1. CrCmO3 (No. 167): r2SCAN+U V/N 11.4 Å3/atom
2. Rb3AgO (No. 221): r²SCAN V/N 34.8 Å3/atom
3. KTl5S3 (No. 8): r2SCAN+rVV10 V/N 29.4 Å3/atom
4. Hg3Ga2S2Cl8 (No. 164): GGA-PBE V/N 33.8 Å3/atom
5. KNiCrF6 (No. 129): GGA-PBE V/N 13.9 Å3/atom
6. Fe4Co3Al (No. 166): GGA-PBE V/N 11.5 Å3/atom
7. CrBeB (Pnma), no spin: r²SCAN V/N 7.9 Å3/atom
8. KLa2Te2 (No. 129): r²SCAN V/N 42.8 Å3/atom
9. Li2CoSn (No. 216): GGA-PBE V/N 14.6 Å3/atom
10. USnTe4 (No. 44): r2SCAN+rVV10 V/N 33.6 Å3/atom
11. Hf3Mo2Ga4 (No. 193): r²SCAN V/N 16.9 Å3/atom
12. Ba2FeO3 (Immm): r2SCAN+U V/N 17.6 Å3/atom
13. WCl3 (Pm-3m): r2SCAN+U+rVV10 V/N 29.4 Å3/atom
14. TaPt2 (Cmcm): GGA-PBE V/N 16.4 Å3/atom [measured: volume 15.90 Å³/atom (diffraction)]
15. BaCoOS (No. 63): r2SCAN+rVV10 V/N 18.8 Å3/atom
16. NaHgIn4 (Pmmm): r²SCAN V/N 25.9 Å3/atom